{"formula": "TiZr₂TaSe₈", "sg": "C2/m", "case": "(100) in-plane biaxial strain of +0.75%", "xc": "PBE+D3(BJ)", "volume per atom [Å³/atom]": 22.7}
{"formula": "ordered Sn₀.₁₂₅Ge₀.₆₂₅Si₀.₂₅", "sg": "R3m", "case": "3 GPa", "xc": "GFN1-xTB (tight binding)", "volume per atom [Å³/atom]": 23.7}
{"formula": "ZrSnS₄", "sg": "P2/m", "xc": "LDA", "volume per atom [Å³/atom]": 21.5}
{"formula": "MoCr₂Si₆", "sg": "C222", "case": "(010) in-plane biaxial strain of +0.5%", "xc": "PBEsol", "volume per atom [Å³/atom]": 12.4}
{"formula": "stannite Cu2HgGeS4", "sg": "I-42m", "xc": "PBEsol", "volume per atom [Å³/atom]": 19.5, "experiment": "volume = 19.84 Å³/atom (diffraction)"}
{"formula": "Ag3CuCl2Br2", "sg": "R-3m", "case": "at 2 GPa", "xc": "GFN1-xTB (tight binding)", "volume per atom [Å³/atom]": 21.2}
{"formula": "MgO", "xc": "PW91", "volume per atom [Å³/atom]": 9.8, "experiment": "volume = 9.44 Å³/atom (diffraction)"}
{"formula": "NiRu3Si8", "sg": "Pm-3m", "xc": "SCAN", "volume per atom [Å³/atom]": 14.2}